First-principles data

Formula & Symmetry & Case & Method & Remark & Result & experiment \\
\hline
ordered Zr0.5Ti0.5O2 & P21/m & - & r2SCAN & - & calculated Eg^dir 3.184 eV & Zr0.5Ti0.5O2 (alloy, Pbcn): band gap 3.65 eV (diffuse reflectance at room temperature) \\
Al4Te2SeS & Pm & - & LDA & - & calculated Eg^dir 1.450 eV & - \\
CdIn2S4 & Fd-3m & - & PBEsol & - & electron band mass 0.11 m₀ & electron mass 0.19 m_e (single crystal, density-of-states mass from Seebeck and Hall measurements) \\
SnZnTe2 & - & sheet, +1.5% biaxial strain in its plane & HSE06@PBE & doubtful & conduction band minimum below the vacuum level 4.32 eV & - \\
AlN & P63/mmc & at 1.5 GPa & WC & - & electron band mass 0.28 m₀ & - \\
TlInV2O6 & R-3 & R-3-type order, 0% pairs of dissimilar atoms & PBEsol & - & heat of formation -1.61 eV atom⁻¹ & - \\
rock-salt titanium(IV) carbide & - & (001) in-plane biaxial strain of +1.5% & PET-OMat-S (machine-learned potential) & - & elastic strain energy 7.134 meV per atom; mean in-plane stress σ∥ (positive = tensile) 7.226 GPa & - \\
BaLiAgGeSe4 & I-4 & uniaxial [001] strain of +2% & r2SCAN & without LO-TO splitting & ω_max(Γ) 315 cm⁻¹ & - \\